First-principles data

Within PBE+D3, B1 YbTe (remark: the same as without the splitting, since it is a metal in PBE+D3) is found to have an ω_max(Γ) with LO-TO splitting of 126 1/cm. When YbTe (Fm-3m) is measured, the zone-centre LO phonon is 145 cm⁻¹ (IR).

brownmillerite Sr2Co2O5 in Ima2, #46 was studied in MS2, where its local spin moment on Co equals 2.58 Bohr magnetons and its local spin moment on O equals 0.25 Bohr magnetons. Experimentally, Sr2Co2O5 (Ima2) has an ordered moment of 3.12 μB (for Co, give or take 0.13, the larger of two, on the octahedral site, at 10 K, by neutron diffraction, on a powder).

Within G0W0 and the Bethe-Salpeter equation, for the lowest exciton, which may be dark or indirect, NaCl-type BaO (on the r2SCAN structure) is found to have a calculated optical band gap of 3.50 eV. Experiment gives it a band gap of 3.8 eV.

monoclinic Ga2Se3 was studied in optB88-vdW, where its unit-cell parameter a equals 6.760 Å, its length of lattice vector b equals 11.815 Å, its lattice parameter c equals 6.748 Å and its angle between the a and c axes equals 108.85 °. Experiment gives it a = 6.661, b = 11.652, c = 6.649 Å (X-ray powder diffraction, on the paper's own axes).

Within DFT-r2SCAN, PtHg in P4/mmm, #123 is found to have an enthalpy of formation of -0.01 eV per atom.

monoclinic Cu2GeS3 was studied in DFT-PBE, where its calculated bandgap energy equals 0.09 eV. Experimentally, Cu2GeS3 (Cc) has a band gap of 1.65 eV (powder, 295 K, quantum-efficiency edge).

Li2SiO3 in Cmc21, #36 was studied in vdW-DF3-opt2, where its mean atomic volume equals 9.8 Å³ per atom. Experimentally, Li2SiO3 (Cmc21) has a volume of 9.83 Å³/atom (298 K, diffraction).

Within revPBE, BaV2O6·H2O in P212121, #19 (remark: it relaxed far from the starting structure) is found to have an enthalpy of formation of -2.15 eV per atom.

Within DFT-r2SCAN, NaCl-type NaBr is found to have a unit-cell parameter a of 5.931 Å. In experiments on it, a = 5.973 Å (299 K, X-ray diffraction).

Within PBE0, CaTe2O5 in P21/c, #14 is found to have a mean atomic volume of 17.5 Å³ per atom. In experiments on CaTe2O5 (P21/c), the volume is 16.87 Å³/atom (293 K, diffraction).

columbite-type CaNb2O6 (on the r2SCAN structure) was studied in HISS, where its calculated smallest valence-to-conduction band separation at the same k-point equals 6.21 eV.

Ag2PdO2 in Immm, #71 was studied in DFT-r2SCAN, where its enthalpy of formation equals -0.32 eV per atom.

orthorhombic PdS2 in Pbca was studied in BEEF-vdW, where its unit-cell parameter a equals 5.536 Å, its length of lattice vector b equals 5.627 Å and its lattice parameter c equals 8.262 Å. Measurements on PdS2 (Pbca) find a = 5.46, b = 5.541, c = 7.531 Å (diffraction, on the paper's own axes).

marcasite-type OsP2 in Pnnm (on the r2SCAN structure) was studied in G0W0 from PBE, where its calculated smallest valence-to-conduction band separation at the same k-point equals 1.44 eV.

Within DFT-r2SCAN, CaGa2O4 in Pna21, #33 (on the r2SCAN+rVV10 structure) (remark: of the electrons alone, at long wavelengths) is found to have a refractive index n of 1.82 and a birefringence Δn of 0.0444. In the lab, CaGa2O4 (phase not stated) shows a refractive index of 1.751 (at 589 nm, least principal value).

Within DFT-HSE06, ottemannite Sn2S3 is found to have a calculated bandgap energy of 1.59 eV. As measured, it has a band gap of 1.1 eV (single crystal, 300 K, indirect, XPS and IPES).